Calculated properties

| compound | space group | case | expt. | theory | remark | result |
|---|---|---|---|---|---|---|
| CoCl$_{2}$ | - | ultrathin sheet, uniaxial Δa/a$_{0}$ = +4%, with a the shortest lattice vector | - | HSE | - | E$_{vac}$ − E$_{VBM}$ 8.18 eV |
| rock-salt CsF | - | - | Poisson's ratio = 0.318 (Voigt-Reuss-Hill average of Haussühl's measured elastic constants), Debye temperature = 245 K | PW91 | - | ν$_{H}$ 0.301; polycrystalline longitudinal sound velocity 2.978 km/s; speed of sound (shear waves, polycrystal) 1.587 km/s; θ$_{D}$ from the mean sound velocity 174.4 K |
| InGa$_{2}$BP$_{4}$ | No. 156 | 40% unlike-species pairs, P3m1 ordering | - | GFN1-xTB (tight binding) | - | relative energy taking the P3m1 atomic ordering with 20% unlike-species pairs as zero -38.59 meV per atom |
| GeSi5N8 | Pm | +1% biaxial strain in the (001) plane | - | r²SCAN | - | mean atomic volume 10.8 Å3/atom |
| Sr$_{3}$TiV$_{2}$O$_{9}$ | No. 164 | - | - | PBE+U | - | net magnetization 0.13 Bohr magnetons per atom |
| Rb$_{4}$MoS$_{4}$ | No. 215 | - | - | MS2 | - | net magnetization 0.22 Bohr magnetons per atom |
| ordered Zr$_{0.5}$Ti$_{0.5}$O$_{2}$ | No. 115 | under 10 GPa | Zr0.5Ti0.5O2 (alloy, Pbcn) at ambient pressure: band gap = 3.65 eV (diffuse reflectance at room temperature) | GW (G0W0 from PBE) | - | calculated minimum direct band gap 4.023 eV |
| ordered Si$_{1.5}$Ge$_{0.5}$C | No. 156 | under 4.5 GPa | - | GFN1-xTB (tight binding) | - | mean atomic volume 14.4 Å3/atom |
| ZnIn$_{2}$Te$_{4}$ | No. 82 | under 1.5 GPa | - | PBE+D3(BJ) | - | harmonic mean of the directional hole effective masses 0.171 m0 |
| PbCdSSe | No. 123 | - | - | PET-OMat-S (machine-learned potential) | - | lowest zone-centre optic mode frequency (negative when imaginary) -79.35 cm-1 |
| NaLiTaNbO6 | R3 | - | - | HSE06@PBE | - | calculated E$_{g}$ 5.09 eV |
| Hf$_{2}$Ti$_{2}$VN$_{5}$ | No. 139 | - | - | MACE-MPA-0 (machine-learned potential) | - | elastic tensor component C$_{44}$ 89.03 GPa; ν$_{H}$ 0.292; polycrystalline longitudinal sound velocity 6.651 km/s; speed of sound (shear waves, polycrystal) 3.607 km/s; θ$_{D}$ from the mean sound velocity 547.9 K |
| ordered Sc$_{0.5}$In$_{0.5}$N | No. 166 | - | - | GGA-PBEsol | without LO-TO splitting | maximum zone-center phonon frequency (no LO-TO splitting) 580 cm-1 |
| SnSiO4 | Cmmm | -3% biaxial strain in the (001) plane, other dimensions held | - | GGA-PBE | - | E(ε) − E(0) 30.66 meV per atom; average in-plane stress (tensile positive) -17.43 GPa |
| ZrPtSe$_{4}$ | No. 10 | under 8 GPa | - | PBE+D3(BJ) | - | mean atomic volume 19.3 Å3/atom |
| CsCoAsO$_{4}$ | No. 33 | - | - | PBE+U | - | a 10.12 Å; lattice constant b 9.490 Å; unit-cell parameter c 5.536 Å |